Simulation summary

triclinic C40H24S2 in P-1, at a pressure of 2 GPa by HSE06+D3(BJ) -> computed band gap 1.0 eV [experiment: C40H24S2 (P-1): optical gap = 1.81 eV (film, UV-vis absorption onset)]
Fe4PtPd in F-43m, +2% uniaxial strain along [001] by GGA-PBEsol -> computed band gap 0.0 eV
tetragonal DyCuOSe in P4/nmm, -2.25% biaxial strain parallel to (100) by mBEEF -> computed band gap 0.0 eV
trigonal TiMo2S6 in P-31m by rev-vdW-DF2 -> computed band gap 0.0 eV
monoclinic C4H12Cl2PtS2 in P2_1/c, at a pressure of 1 GPa by vdW-DF-C09 -> computed band gap 2.5 eV
hexagonal SrCoSb in P6_3/mmc by GGA-PBEsol -> computed band gap 0.0 eV
orthorhombic MnCoPt6Ni in Fmm2 by HSE -> computed band gap 0.0 eV
tetragonal FeCu7 in I4/mmm by HSE -> computed band gap 0.0 eV
monoclinic Zr2PtNiSi4 in Pm, -1.5% biaxial strain parallel to (100) by TPSS -> computed band gap 0.0 eV
chalcopyrite CuAlSe2 in I-42d, +1% [001] uniaxial strain, lateral dimensions fixed by HSE -> computed band gap 2.3 eV [experiment: unstrained CuAlSe2 (I-42d): band gap = 2.6 eV]
Si3Ge5O16 in P1 by HSE -> computed band gap 5.9 eV
LuLiSn2 in P4/nmm, on the lattice of LuZnSn2 by r²SCAN -> computed band gap 0.0 eV